Simulation summary

With r²SCAN+rVV10, we obtain for an ordered Sn₀.₇₅Ge₀.₂₅Te(112̄0) slab (R3m) a surface energy of 0.40 J/m2. Calculations on CuAu-ordered In₀.₅Ga₀.₅P with r2SCAN yield a density of 4.47 g/cm³, an energy above competing phases of 28 meV/atom and a cohesive energy of 3.43 eV/atom. With Meep, on r²SCAN+U with the gap of HSE06, we obtain for wolframite-type NiWO₄ a wire-grid extinction ratio at 193 nm of 33.1 dB and a wire-grid transmittance at 193 nm of 27 %. With r2SCAN, we obtain for Ba₂TiSiN₄ (Pca2₁) a density of 5.32 g/cm³, an energy above competing phases of 79 meV/atom and a cohesive energy of 5.44 eV/atom. With r²SCAN+rVV10, we obtain for Ge₂Te₃ (P3̄1m) a formation energy of -0.04 eV/atom. With PBEsol, we obtain for rutile-type ZrO₂ (P4₂/mnm) a volume of 12.7 Å³/atom. In experiments on ZrO2 (P21/c), the volume is 11.88 Å³/atom (diffraction). With r2SCAN, we obtain for Ni₂ZnAl (Fm3̄m) a density of 7.47 g/cm³, an energy above competing phases of 7 meV/atom, a cohesive energy of 4.05 eV/atom and a states at Fermi level of 0.50 per eV per atom. With HSE06, we obtain for Hg₂SiSe₄ (Pc) a calculated band gap of 1.69 eV. Calculations on MnFe₃Ni₄ (I4/mmm) with PBEsol yield a phonon-limited resistivity at 300 K along the best direction of 11.08 μΩ cm, a mean spin polarisation of a current that phonons alone scatter of 13 %, a size of the mean spin polarisation of a current that phonons alone scatter of 13 % and a largest spin polarisation along any direction of a current that phonons alone scatter of 20 %. With r2SCAN, we obtain for YCoN (P4₂/mmc) a shear modulus of 70 GPa and a Young's modulus of 182 GPa. Calculations on Ca₂OBr₂ (Ibam) (carriers: electrons) with HSE06 with spin-orbit coupling where it matters, over all directions yield a mean electron effective mass of 0.36 m_e. Calculations on Nb₅AlSb₂ (I4/mcm) with r²SCAN+rVV10 yield a volume of 18.2 Å³/atom.